* MgZnSiO4 in Imma, -0.8% biaxial strain in the (001) plane: DFT-PBEsol V/N 9.8 Å^3/atom
* Ga4TeSe2S in Cm, -1.2% biaxial strain in the (001) plane: rev-vdW-DF2 computed minimum direct energy gap 0.820 eV
* CaF2 in Pmc21: PET-MAD-S 1.6+D3(BJ) (machine-learned potential) E_f -4.10 eV/atom; vs experiment: CaF2 (Fm-3m): formation enthalpy = -1219.6 kJ/mol
* calcite-type SrCO3, [1-100] axis strained uniaxially by -3%: SevenNet-l3i5+D3(BJ) (machine-learned potential) V/N 14.4 Å^3/atom; vs experiment: unstrained SrCO3 (Pnma): volume = 12.76 Å³/atom (diffraction)
* orthorhombic NbTiHf2N4 in Cmmm: DFT-PBEsol E_f -1.78 eV/atom
* hexagonal Ag2O, [11-20] axis strained uniaxially by -2%: DFT-PBE electronic DOS g(EF) 0.710 states/eV per atom, mean carrier speed at the Fermi energy 3.437 10⁵ m/s, total energy per atom referenced to zero strain 0.982 meV atom⁻¹, uniaxial stress σ (positive in tension) -0.982 GPa
* monoclinic LuLaTl2S4 in C2/m, at the lattice parameters of Cs2LaLuS4: HSE06@PBE computed electronic band gap 2.68 eV
* orthorhombic PtPdZrHfSi2 in Pmc21, (010) biaxial strain, ε = +0.8%: DFT-PBEsol total energy per atom referenced to zero strain 2.159 meV atom⁻¹, mean in-plane normal stress in the tension-positive convention 2.718 GPa
* Sn2HfTiO6 in Amm2: DFT-PBEsol computed minimum direct energy gap 1.922 eV
* orthorhombic MoW2O9 in Cmmm: MS2 (remark: doubtful: it includes the strain energy of another functional's geometry) E_f -2.06 eV/atom
* tetragonal ZnPdNi3Co3 in P4mm, (110) biaxial strain, ε = -0.5%: DFT-PBEsol density of states within about 0.2 eV of the Fermi energy 1.199 states/eV per atom, spin polarisation near the Fermi level -73.01 %, maximum spin magnetic moment on a single atom 1.738 Bohr magnetons, total energy per atom referenced to zero strain 0.573 meV atom⁻¹, mean in-plane normal stress in the tension-positive convention -1.245 GPa
* CdZn11 in Pmm2: SevenNet-0 (machine-learned potential) (remark: without LO-TO splitting) highest Γ-point phonon frequency 170 cm^-1
* anatase-type ZrO2, [001] axis strained uniaxially by +1.5%: DFT-r2SCAN total energy per atom referenced to zero strain 1.167 meV atom⁻¹, uniaxial stress σ (positive in tension) 1.965 GPa
* hexagonal AlBNSb in P-6m2: PBE+D3(BJ) V/N 17.6 Å^3/atom
* orthorhombic NbScSr2O6 in Pmm2: DFT-PBEsol V/N 13.2 Å^3/atom
* monoclinic GeSi3 in Cm, [001] axis strained uniaxially by +2%: Tersoff (force field) V/N 22.9 Å^3/atom